We ran GGA-PBE on GeSi5 (C2/m) and found that its calculated E$_g$^dir is 0.771 eV. When GeO$_2$ (P6$_4$22) is calculated with GGA-PBEsol, the calculated E$_g$^dir is 3.017 eV. Measurements on GeO2 (rutile, P42/mnm) find a band gap of 4.68 eV (10 K, optical absorption). We ran vdW-DF-cx on GaAgSeS (I2$_1$2$_1$2$_1$) and found that its calculated E$_g$^dir is 0.750 eV. In the lab, GaAgSeS (alloy, I-42d) shows a band gap of 2.33 eV (nanostructure, UV-vis absorption edge extrapolation). We ran GGA-PBEsol on Sc$_3$BiN$_4$ (C2/m) (cell parameters taken from YSc$_3$N$_4$) and found that its calculated E$_g$^dir is 1.133 eV. When cubic ZnIn2S4 (Fd-3m) is calculated with HSE06@PBE, the calculated E$_g$^dir is 2.458 eV. In experiments on ZnIn2S4 (hexagonal, P63mc), the band gap is 2.4 eV (powder, UV-vis diffuse reflectance). When Be$_2$HgCdS$_4$ (P3m1) is calculated with HSE, the calculated E$_g$^dir is 1.889 eV. When PbTiSr$_2$O$_6$ (Fm$\bar{3}$m) is calculated with HSE, the calculated E$_g$^dir is 3.470 eV. We ran revPBE on Nowotny–Juza ZnLiAs and found that its calculated E$_g$^dir is 0.482 eV. Experimentally, ZnLiAs (F-43m) has a band gap of 1.5 eV (direct). We ran GW (G0W0@PBE) on PtTiS$_2$Se$_2$ (Pm) and found that its calculated E$_g$^dir is 1.148 eV. We ran HSE on TiZrSr$_2$O$_6$ (P4/mmm) and found that its calculated E$_g$^dir is 3.638 eV. We ran optB88-vdW on InGaZnO4 (R3m) (-3% uniaxial strain along [0001]) and found that its calculated E$_g$^dir is 1.511 eV. When unstrained InGaZnO4 (R-3m) is measured, the band gap is 3.5 eV (single crystal). When ZnCd$_3$Se$_4$ (P$\bar{4}$3m) (cell parameters taken from Cd$_3$ZnS$_4$) is calculated with B3LYP, the calculated E$_g$^dir is 2.258 eV.